Computed values

Q: What does PBEsol+DMFT give for TiMoSe2Te2 (P3m1)?
A: The largest long-lived d-shell local moment in the paramagnetic state is 0.138 μB, the max. d-shell μ_inst is 1.793 μB and the effective mass enhancement is 1.133.

Task: estimate the r2SCAN+D3(BJ) result for cadmium cyanamide (CdCN2) (#166).
Answer: me* 0.68 m0

Task: estimate the SevenNet-l3i5 (machine-learned potential) result for cubic perovskite YAlO3 (Pm-3m).
Answer: ν_VRH 0.244, longitudinal wave velocity of the polycrystalline aggregate 8.285 km s⁻¹, aggregate shear-wave velocity VS 4.819 km s⁻¹ and θD from elastic constants 731.9 K
Experiment gives YAlO3 (Pnma) a longitudinal speed of sound of 8.13 km/s (at room temperature, from the elastic moduli and density). Experiment gives YAlO3 (perovskite structure, Pnma) a transverse speed of sound of 4.57 km/s (polycrystal).

Q: What does r2SCAN+rVV10 give for V6RhGa (#200)?
A: The computed bandgap is 0.00 eV.